monoclinic Ta4TiSc3C8 (#12); r²SCAN; bulk modulus: 263 GPa
monoclinic Sc6GeTe5 (#12); r²SCAN+rVV10; bulk modulus: 68 GPa
monoclinic Ta2O5 (#12); r²SCAN; bulk modulus: 141 GPa
monoclinic Nb3CuO8 (#14); r²SCAN; bulk modulus: 141 GPa
orthorhombic ZnCd3Te4 (#31); r²SCAN+rVV10; bulk modulus: 45 GPa
LuZn8Co15S32 (R3m); r²SCAN; bulk modulus: 111 GPa
monoclinic Y4Si2PO8Cl (#11); r²SCAN; bulk modulus: 96 GPa
TaRe4N3 (P-6m2); r²SCAN; bulk modulus: 399 GPa
trigonal AcCa2PBr4 (#156); r²SCAN; bulk modulus: 14 GPa
monoclinic Zr6In2C3Bi4 (#12); r²SCAN; bulk modulus: 80 GPa
RbSrCaNF2 (P3m1); r²SCAN; bulk modulus: 54 GPa
tetragonal CuNiTi (#107); r²SCAN; bulk modulus: 175 GPa
orthorhombic Ni2CoRe (#63); r²SCAN; bulk modulus: 258 GPa
half-Heusler ZrNiSn (F-43m); r²SCAN; bulk modulus: 132 GPa
orthorhombic MoNb2CN2 (#38); r²SCAN; bulk modulus: 300 GPa
tetragonal ThScLuCsTe2 (#99); r²SCAN; bulk modulus: 40 GPa
monoclinic WHgO4 (#15); r²SCAN+rVV10; bulk modulus: 91 GPa [measured: bulk modulus = 72.7 GPa (powder, high-pressure X-ray diffraction to 16 GPa)]
trigonal TcSn16Zr7O48 (#162); r²SCAN; bulk modulus: 203 GPa
Cs2Sr3Ti4O11F2 (Fmm2); r²SCAN; bulk modulus: 60 GPa
BaNiAs2O7 (P-1); r²SCAN+U; bulk modulus: 53 GPa
tetragonal KCs2 (#136); r²SCAN; bulk modulus: 2 GPa
cubic SnZnCuNi (#216); r²SCAN; bulk modulus: 133 GPa
orthorhombic CoWB (#62); r²SCAN; bulk modulus: 357 GPa
tetragonal Ta7Sc2KC9 (#123); r²SCAN; bulk modulus: 143 GPa